Simulation summary

Calculations on Zr4NO in I41md, no. 109 (uniaxially strained by -3% along [001]) with r2SCAN meta-GGA yield an a of 7.701 Å, a length of lattice vector c of 6.394 Å, a mass per unit volume of 6.918 g/cm3, a mean NN distance of 2.245 Å, a minimum distance from N to its nearest neighbors of 2.240 Å and a maximum first-shell bond length around nitrogen of 2.254 Å. In experiments on SnO2 (cassiterite, tetragonal, P42/mnm), the density is 6.992 g/cm³ (X-ray). Calculations on SnO2 in Fd-3m, no. 227 with r2SCAN meta-GGA yield an a of 8.944 Å, a mass per unit volume of 5.596 g/cm3, a mean NN distance of 2.100 Å, a minimum distance from Sn to its nearest neighbors of 2.100 Å and a maximum first-shell bond length around tin of 2.100 Å. Calculations on HfZrMo4O16 in Pm, no. 6 (biaxially strained by -0.8% in the (001) plane) with r2SCAN meta-GGA yield an a of 7.256 Å, a lattice constant b of 5.844 Å, a length of lattice vector c of 9.223 Å, a mass per unit volume of 3.862 g/cm3, a mean NN distance of 1.784 Å and a minimum distance from Mo to its nearest neighbors of 1.697 Å. With DFT (PBEsol), we obtain for HfZrIr2Co2In2 in P-4m2, no. 115 (biaxially strained by -1.6% in the (001) plane) an a of 4.411 Å, a length of lattice vector c of 6.495 Å, a mass per unit volume of 13.16 g/cm3, a mean NN distance of 2.733 Å, a minimum distance from In to its nearest neighbors of 2.728 Å and a maximum first-shell bond length around indium of 2.750 Å. With HSE06 hybrid DFT, we obtain for NaAlSe2 in I-42d, no. 122 (uniaxially strained by +0.8% along [110]) an a of 6.587 Å, a length of lattice vector c of 9.751 Å, a mass per unit volume of 3.264 g/cm3, a mean NN distance of 2.519 Å, a minimum distance from Na to its nearest neighbors of 2.903 Å and a maximum first-shell bond length around sodium of 2.908 Å. Calculations on CrPd6In in P4/mmm, no. 123 with DFT (PBEsol) yield an a of 3.900 Å, a length of lattice vector c of 7.829 Å, a mass per unit volume of 11.23 g/cm3, a mean NN distance of 2.715 Å, a minimum distance from Cr to its nearest neighbors of 2.700 Å and a maximum first-shell bond length around chromium of 2.758 Å. With HSE06 hybrid DFT, we obtain for Pb2MgSe3 in Immm, no. 71 (biaxially strained by +2% in the (001) plane) an a of 4.226 Å, a lattice constant b of 6.159 Å, a length of lattice vector c of 12.54 Å, a mass per unit volume of 6.875 g/cm3, a mean NN distance of 2.882 Å and a minimum distance from Se to its nearest neighbors of 2.785 Å. In experiments on Ca3SiO (Pnma), a = 6.666, b = 9.426, c = 6.676 Å (diffraction, on the paper's own axes). Calculations on Ca3SiO in Pnma, no. 62 with HSE06 hybrid DFT yield an a of 6.655 Å, a lattice constant b of 9.420 Å, a length of lattice vector c of 6.674 Å, a mass per unit volume of 2.609 g/cm3, a mean NN distance of 2.513 Å and a minimum distance from Si to its nearest neighbors of 3.104 Å.